L10 PdPt; PET-OMat-S (machine-learned potential) (remark: without LO-TO splitting); top optical phonon: 200 cm-1
SiTi [Fm3̄m]; CHGNet 0.3.0 (machine-learned potential) (remark: without LO-TO splitting); top optical phonon: 455 cm-1
Al2SeS [P-6m2], on the lattice of Ga2SeS; LDA (remark: without LO-TO splitting); top optical phonon: 484 cm-1
ordered SnSSe₀.₅Te₀.₅ [P3m1]; LDA (remark: without LO-TO splitting); top optical phonon: 313 cm-1
Co2AgCu2 [R-3m]; MACE-MPA-0 (machine-learned potential) (remark: without LO-TO splitting); top optical phonon: 228 cm-1
LiGaAsCl [I2₁2₁2₁], -2% biaxial strain parallel to (010); PET-MAD-S 1.6+D3(BJ) (machine-learned potential) (remark: without LO-TO splitting); top optical phonon: 356 cm-1
Pd₆GeSi₂ [P6̄]; MACE-MPA-0 (machine-learned potential) (remark: without LO-TO splitting); top optical phonon: 347 cm-1
Li3Cd [Fm-3m], on the lattice of Li3Pt; GGA-PBEsol (remark: without LO-TO splitting); top optical phonon: 456 cm-1
ordered Hg₀.₅Cd₀.₅Se₀.₅Te₀.₅ [Pmm2], at the lattice parameters of HgZnSeTe; PBE+D3(BJ) (remark: without LO-TO splitting); top optical phonon: 219 cm-1
AlW [Cmmm]; r²SCAN (remark: without LO-TO splitting); top optical phonon: 361 cm-1
ordered Ge₀.₇₅Si₀.₂₅ [P3m1], under uniaxial strain of -0.5% in the [0001] direction; GGA-PBE (remark: without LO-TO splitting); top optical phonon: 385 cm-1
2H-SiC [P63mc], -2% uniaxial strain along [1-100]; GGA-PBE (remark: without LO-TO splitting); top optical phonon: 823 cm-1; vs observed: unstrained SiC (3C (zinc blende), F-43m): highest zone-centre phonon = 797.5 cm⁻¹ (292 K, FTIR reflectance)
BiInSe₃, 2D sheet; LDA (remark: without LO-TO splitting); top optical phonon: 204 cm-1
InGaAlN3 [Cm]; PET-OMAD-S+D3(BJ) (machine-learned potential) (remark: without LO-TO splitting); top optical phonon: 703 cm-1
ordered Sc₀.₅Ga₀.₅N [R3̄m], +0.5% biaxial strain parallel to (0001); GGA-PBE (remark: without LO-TO splitting); top optical phonon: 613 cm-1
perovskite KTaO₃, +2.4% biaxial strain parallel to (111); r²SCAN (remark: without LO-TO splitting); top optical phonon: 510 cm-1; vs observed: unstrained KTaO3 (Pm-3m): highest zone-centre phonon = 546 cm⁻¹ (single crystal, 300 K, hyper-Raman scattering)
HfZrN2 [P4/nmm]; GGA-PBE (remark: without LO-TO splitting); top optical phonon: 500 cm-1
Nb4CN3 [P-3m1]; PET-MAD-S 1.6 (machine-learned potential) (remark: without LO-TO splitting); top optical phonon: 705 cm-1
HfAl [P4/mmm], at the lattice parameters of TiAl; GGA-PBEsol (remark: without LO-TO splitting); top optical phonon: 350 cm-1
Cd₂YNbO₆ [Fm3̄m]; LDA (remark: without LO-TO splitting); top optical phonon: 914 cm-1
Na2HgO2 [I4/mmm], +3.6% shear strain between [100] and [001]; GGA-PBE (remark: without LO-TO splitting); top optical phonon: 595 cm-1
CdZnS2 [P3m1], -4.5% biaxial strain in the (0001) plane; GGA-PBE (remark: without LO-TO splitting); top optical phonon: 344 cm-1
CaZnSi₂O₆ clinopyroxene; LDA (remark: without LO-TO splitting); top optical phonon: 1043 cm-1
Si [C2/m]; r²SCAN (remark: without LO-TO splitting); top optical phonon: 542 cm-1; vs observed: Si (Fd-3m): highest zone-centre phonon = 520 cm⁻¹ (Raman scattering)
tetragonal rutile SnO₂, -1.2% biaxial strain parallel to (110); rigid-ion Morse (force field) (remark: without LO-TO splitting); top optical phonon: 882 cm-1; vs observed: unstrained SnO2 (rutile, P42/mnm): highest zone-centre phonon = 776 cm⁻¹ (single crystal, B2g, Raman)
ordered Sn₀.₅Ge₀.₂₅Si₀.₂₅O₂ [Cmm2]; GGA-PBEsol (remark: without LO-TO splitting); top optical phonon: 811 cm-1
zinc-blende GaP [F4̄3m], +1% biaxial strain parallel to (110); LDA (remark: without LO-TO splitting); top optical phonon: 364 cm-1; vs observed: unstrained GaP (F-43m): highest zone-centre phonon = 364.2 cm⁻¹ (far-infrared ellipsometry)
Tl₂TeCl₆ [Fm3̄m], under uniaxial strain of -1% in the [001] direction; LDA (remark: without LO-TO splitting); top optical phonon: 311 cm-1
ordered SnSe₀.₅Te₀.₅ [R3̄m], P = 1.5 GPa; PET-OMat-S (machine-learned potential) (remark: without LO-TO splitting); top optical phonon: 124 cm-1
CoCl₂, 2D sheet; SevenNet-0 (machine-learned potential) (remark: without LO-TO splitting); top optical phonon: 225 cm-1
In2Ga3P5 [R3m]; PET-MAD-S 1.6 (machine-learned potential) (remark: without LO-TO splitting); top optical phonon: 380 cm-1
matlockite PbFCl, -2.25% biaxial (001) strain at constant perpendicular cell length; LDA (remark: without LO-TO splitting); top optical phonon: 321 cm-1